First-principles data

Task: estimate the GGA-PBEsol result for InAlPAs (Pmm2).
Answer: cell volume per atom 24 A^3/atom

Task: estimate the SevenNet-0 (machine-learned potential) result for HfZrO4 (hafnium zirconate) (P-4m2).
Answer: cell volume per atom 11 A^3/atom

Experiment gives Lu2Ni3B6 (Cmmm) a volume of 10.29 Å³/atom (diffraction).
Task: estimate the GGA-PBE result for Lu2Ni3B6 (Cmmm).
Answer: cell volume per atom 10 A^3/atom

Task: estimate the PET-MAD-S 1.6 (machine-learned potential) result for Ti2VCN2 (C2) (Imm2 order).
Answer: cell volume per atom 9 A^3/atom

Q: What does GGA-PBEsol give for Ba2ZrTiO6 (P4mm)?
A: The cell volume per atom is 14 A^3/atom.

Experiment gives unstrained La2Co3 (Cmce) a volume of 19.59 Å³/atom (diffraction).
Q: What does GGA-PBEsol give for La2Co3 (Cmce) (-1% biaxial strain in the (001) plane)?
A: The cell volume per atom is 18 A^3/atom.

Q: What does EAM (force field) give for TaWMo6 (Pm) (+1% biaxial strain in the (001) plane)?
A: The cell volume per atom is 16 A^3/atom.

Task: estimate the PBE+D3(BJ) result for ZnSnO2 (Pm).
Answer: cell volume per atom 17 A^3/atom

Q: What does GGA-PBEsol give for GaAlO3 (Cm) (biaxial ε∥ = -1.6%, (100) plane)?
A: The cell volume per atom is 10 A^3/atom.

Task: estimate the GGA-PBE result for AlInN2 (P3m1).
Answer: cell volume per atom 13 A^3/atom

Q: What does GGA-PBEsol give for Hf2W2CN3 (P-6m2)?
A: The cell volume per atom is 11 A^3/atom.

Task: estimate the SevenNet-0 (machine-learned potential) result for Al2GeSiO7 (Cm).
Answer: cell volume per atom 11 A^3/atom

Q: What does PET-OMat-S (machine-learned potential) give for ScAg3C (Pm-3m)?
A: The cell volume per atom is 17 A^3/atom.

Q: What does GFN1-xTB (tight binding) give for In3Ga2AlN6 (Cm) (pressure: 4 GPa)?
A: The cell volume per atom is 14 A^3/atom.

Experimentally, MgO (Fm-3m) at ambient pressure has a volume of 9.34 Å³/atom (296 K, diffraction).
Task: estimate the PET-OMAD-S (machine-learned potential) result for wurtzite magnesium monoxide (pressure: 1.5 GPa).
Answer: cell volume per atom 11 A^3/atom

Task: estimate the vdW-DF-C09 result for HgCuAs (P4/nmm) (pressure: 3 GPa).
Answer: cell volume per atom 17 A^3/atom

Q: What does PET-MAD-S 1.6+D3(BJ) (machine-learned potential) give for HfSn4S8Se2 (P3m1)?
A: The cell volume per atom is 23 A^3/atom.

Task: estimate the GGA-PBEsol result for double perovskite MgLa2ZrO6 (uniaxial strain ε = +1.5% along [100]).
Answer: cell volume per atom 13 A^3/atom

Task: estimate the GGA-PBEsol result for Zn3GeO4 (Cm) (at 4 GPa).
Answer: cell volume per atom 12 A^3/atom

Task: estimate the GGA-PBEsol result for In5Al3P7As (Cm) (biaxial ε∥ = -3%, (001) plane).
Answer: cell volume per atom 23 A^3/atom

Task: estimate the DFT-LDA result for V2S5 (vanadium(V) sulfide) (Cmmm) (Cmmm starting structure).
Answer: cell volume per atom 20 A^3/atom

Task: estimate the GGA-PBE result for Ba4BiSb (Cmmm).
Answer: cell volume per atom 45 A^3/atom

Q: What does GFN1-xTB (tight binding) give for NbS2 (P-3m1)?
A: The cell volume per atom is 15 A^3/atom.

Q: What does GGA-PBEsol give for TiIn (P4/mmm) (+1.5% uniaxial strain along [100])?
A: The cell volume per atom is 18 A^3/atom.

Measurements on GaAs (F-43m) find a volume of 22.59 Å³/atom (diffraction).
Task: estimate the GFN1-xTB (tight binding) result for rock-salt gallium monoarsenide (Fm-3m).
Answer: cell volume per atom 20 A^3/atom

Experimentally, Cu2Se (F-43m) at ambient pressure has a volume of 16.60 Å³/atom (diffraction).
Task: estimate the PBEsol+D3 result for Cu2Se (dicopper selenide) (Pn-3m) (pressure: 1.5 GPa).
Answer: cell volume per atom 22 A^3/atom

Q: What does GGA-PBEsol give for Ga2Al5As7 (C2) (biaxial ε∥ = +1.5%, (100) plane)?
A: The cell volume per atom is 23 A^3/atom.

Task: estimate the rev-vdW-DF2 result for Zr4Pb4C5Ge3 (P3m1).
Answer: cell volume per atom 21 A^3/atom

Q: What does PET-OMAD-S (machine-learned potential) give for Ta3WC4 (C2/m)?
A: The cell volume per atom is 11 A^3/atom.

Task: estimate the r²SCAN result for Hf2WSiC4 (P3m1) (pressure: 2 GPa).
Answer: cell volume per atom 14 A^3/atom

Task: estimate the r²SCAN result for Ta2NbW2C5 (C2/m) (uniaxial strain ε = +0.75% along [001]).
Answer: cell volume per atom 11 A^3/atom

In experiments on GaP (F-43m), the volume is 20.24 Å³/atom (diffraction).
Q: What does revPBE give for cubic gallium monophosphide?
A: The cell volume per atom is 21 A^3/atom.